With rev-vdW-DF2, we obtain for GeClBr [C2/m] (at 6 GPa) a V/N of 23.3 Å3/atom.

Calculations on F3In2 [C2/m] (-0.75% biaxial strain in the (001) plane) with PBEsol yield a V/N of 17.9 Å3/atom.

Calculations on Co9Ta2Ti [R3m] with EAM (force field) yield a V/N of 12.4 Å3/atom.

Calculations on CoRu7 [Fm-3m] (+1.6% biaxial strain in the (001) plane) with PBEsol yield a V/N of 13.2 Å3/atom.

With CHGNet 0.3.0 (machine-learned potential), we obtain for FeMnMoZn [F-43m] a V/N of 12.9 Å3/atom.

When unstrained B2BaGa2O7 (Cmcm) is measured, the volume is 12.36 Å³/atom (diffraction). Calculations on B2BaGa2O7 [Cmcm] (-4.5% biaxial strain in the (001) plane) with HSE06 yield a V/N of 11.8 Å3/atom.

With r2SCAN, we obtain for InPbSb [P6_3mc] a V/N of 31.8 Å3/atom.

With r2SCAN, we obtain for Pb2CdS3 [I4/mmm] (+0.5% biaxial strain in the (110) plane) a V/N of 25.2 Å3/atom.

Calculations on BiVF6 [R-3] with r2SCAN yield a V/N of 14.9 Å3/atom.

Calculations on Mo3Ta4 [I4mm] with PET-OMAD-S (machine-learned potential) yield a V/N of 16.6 Å3/atom.

With SevenNet-0 (machine-learned potential), we obtain for ordered SnS0.25Se0.25Te0.5 [C2/m] a V/N of 29.4 Å3/atom.

Calculations on Ba2Bi2Pb [Cmc2_1] with HSE06 yield a V/N of 41.4 Å3/atom.

When C2H3N (Cmc21) is measured, the volume is 10.74 Å³/atom (206 K, diffraction). With rVV10, we obtain for β-acetonitrile (C2H3N) a V/N of 9.4 Å3/atom.

Calculations on Na4UO5 [I4/m] with SevenNet-0+D3(BJ) (machine-learned potential) yield a V/N of 13.0 Å3/atom.

With HSE06, we obtain for FNbO3Rb2 [I4mm] a V/N of 16.7 Å3/atom.

Measurements on unstrained Au (Fm-3m) find a volume of 16.96 Å³/atom (diffraction). Calculations on Au [Fm-3m] (-0.75% biaxial strain in the (111) plane) with PBEsol yield a V/N of 17.2 Å3/atom.

Calculations on NbNiSi3 [Cmmm] with r2SCAN yield a V/N of 14.2 Å3/atom.

With PBEsol, we obtain for CaCuGa2Pd [I-4m2] (at 5 GPa) a V/N of 16.9 Å3/atom.

Calculations on CrPt2V [P4/mmm] with r2SCAN (remark: doubtful: the run may have ended in a false, metastable or unconverged electronic or spin state) yield a V/N of 14.5 Å3/atom.

With r2SCAN, we obtain for Al6CaSc [P4/mmm] (+1.5% biaxial strain in the (001) plane) a V/N of 18.7 Å3/atom.

With PBEsol, we obtain for Cu2HPTe4 [P1] a V/N of 23.5 Å3/atom.

With r2SCAN, we obtain for ordered Al2S0.5Se2.5 [C2/m] a V/N of 20.6 Å3/atom.

With PBEsol, we obtain for CrMo4 [I4/m] a V/N of 14.6 Å3/atom.

With MACE-MPA-0 (machine-learned potential), we obtain for LuCoGa5 [P4/mmm] (-1.6% uniaxial strain along [110]) a V/N of 16.8 Å3/atom.